Computed values

| Crystal | Space group | System | measured | Method | Remark | Result |
|---|---|---|---|---|---|---|
| CaHgOS | P63mc | -1.6% biaxial strain in the (0001) plane | - | r2SCAN | without LO-TO splitting | ω_max(Γ) 536 1/cm |
| HfMo3N4 | P-3m1 | - | - | PET-OMAD-S (machine-learned potential) | - | elastic constant C44 231.7 GPa; Poisson's ratio from the Hill-averaged bulk and shear moduli 0.261; polycrystalline longitudinal sound velocity 7.269 km/s; polycrystalline shear wave velocity 4.137 km/s; ΘD (elastic) 631.0 K |
| zinc tin trioxide | C2/m | - | - | rigid-ion Morse (force field) | - | volume 12 Å3/atom |
| YCoC2 | Amm2 | - | a = 3.54, b = 4.52, c = 6.03 Å (on the paper's own axes) | PBE | - | lattice parameter along the a axis 3.581 Å; lattice constant b 4.506 Å; unit-cell parameter c 5.978 Å; ρ 5.918 g/cc; mean NN distance 1.833 Å |
| MgPbAs2 | P3m1 | lattice parameters set to MgSnAs2 values | - | SCAN | - | theoretical band gap Eg 0.0 eV |
| GeSn4S2Te3 | I4mm | - | - | r2SCAN | - | ΔHf -0.2 eV atom⁻¹ |
| In2AlAs3 | Cc | - | - | PBEsol | - | me* 0.03 m_e |
| Sc2O2Se | I-4m2 | - | - | LDA | - | ρ 4.331 g/cc; mean NN distance 2.122 Å; lattice parameter along the a axis 3.710 Å; unit-cell parameter c 11.19 Å; average distance from the O site to its 3 nearest neighbors 2.012 Å |
| Pb3SiGe4 | P3m1 | uniaxial [1-100] strain of +0.75% | - | MACE-MPA-0 (machine-learned potential) | - | energy difference ΔE with respect to the unstrained lattice 0.249 meV atom⁻¹; applied uniaxial stress (σ > 0 for tension) 0.360 GPa |
| Co3CuTe4 | P2/m | - | - | MACE-MPA-0 (machine-learned potential) | - | ΔHf -0.1 eV atom⁻¹ |
| WTe2 | - | sheet, -0.75% biaxial strain in its plane | - | LDA | - | theoretical band gap Eg 1.1 eV |
| Zn6SSe3Te2 | P3m1 | pressurized to 3 GPa | - | PBE | - | me* 0.10 m_e |
| ordered Hf0.5Zr0.5C | P4/mmm | uniaxial [001] strain of -3.6% | - | PET-MAD-S 1.6 (machine-learned potential) | - | volume 13 Å3/atom |
| PbGeSi14 | P-42m | - | - | MACE-MPA-0 (machine-learned potential) | - | lowest zone-center optical phonon frequency (negative if imaginary) 65.46 1/cm |
| RbBH8O7 | P-1 | - | - | MACE-MPA-0+D3(BJ) (machine-learned potential) | - | Hill shear modulus 8.91 GPa; Hill-averaged Young's modulus 23.41 GPa; Poisson's ratio from the Hill-averaged bulk and shear moduli 0.314 |
| PdFeCoNi | Pmm2 | - | PdFeCoNi (alloy, Fm-3m): saturation moment per atom 1.453 μB (50 K, isothermal magnetization) | vdW-DF-cx | - | net magnetization 1.3 Bohr magnetons per atom |
| BiSb3Se4Te2 | Pm | - | - | r2SCAN+D3(BJ) | - | theoretical minimum direct band gap 0.678 eV |
| ordered In1.5Al0.5O3 | R3 | - | - | LDA | - | bulk modulus B 192 GPa |
| NbWMo2Ge8 | Pmmm | uniaxial [100] strain of +1% | - | PBEsol | - | mean density of states in a window of roughly ±0.4 eV centred on EF 0.292 states/eV per atom; energy difference ΔE with respect to the unstrained lattice 0.959 meV atom⁻¹; applied uniaxial stress (σ > 0 for tension) 2.236 GPa |
| cubic potassium hexachlorotellurate(IV) | - | - | - | LDA | - | me* 0.50 m_e |
| L12 MnPd3 | Pm-3m | - | - | vdW-DF-cx | doubtful: it includes the strain energy of another functional's geometry | ΔHf -0.2 eV atom⁻¹ |
| CdZn3S3Se | P3m1 | +4.5% (0001) biaxial strain, out-of-plane dimension fixed | - | PBEsol | - | lowest zone-center optical phonon frequency (negative if imaginary) 42.39 1/cm |
| Ge8SSe7 | Cm | -1.5% uniaxial strain along [010] | - | HSE06@PBE | - | theoretical band gap Eg 1.3 eV |
| Ga4Al2PAs5 | Cm | +3% biaxial strain in the (100) plane | - | PET-OMat-S (machine-learned potential) | - | volume 24 Å3/atom |
| B5AlN6 | R3 | uniaxial [0001] strain of +2% | - | GFN1-xTB (tight binding) | - | volume 7 Å3/atom |
| Al2NP | P3m1 | - | - | LDA | - | bulk modulus B 123 GPa |
| paraelectric LN | R-3c | (0001) in-plane biaxial strain of -1.5% | - | PBEsol | - | ε⊥ (normal to the (0001) plane) 1.171 % |
| ScNbO4 | P-4m2 | on the lattice of YNbO4 | ScNbO4 (P2/c): optical gap 4.8 eV (from a fit with excitons, not a Tauc plot, at room temperature, by diffuse reflectance, on a powder) | GW (G0W0 from PBE) | - | theoretical band gap Eg 2.9 eV |
| Ru2CoNi | P2/m | - | - | SevenNet-l3i5 (machine-learned potential) | - | bulk modulus B 228 GPa |
| PtNiGe2 | Pmc21 | +1.2% uniaxial strain along [010] | - | PBE+SOC | - | mean density of states in a window of roughly ±0.2 eV centred on EF 0.291 states/eV per atom |
| face-centered cubic iridium | - | - | bulk modulus 355 GPa (fcc, 300 K) | GFN1-xTB (tight binding) | - | bulk modulus B 214 GPa |
| Ti3PtS8 | R-3m | - | - | PBE | - | volume 20 Å3/atom |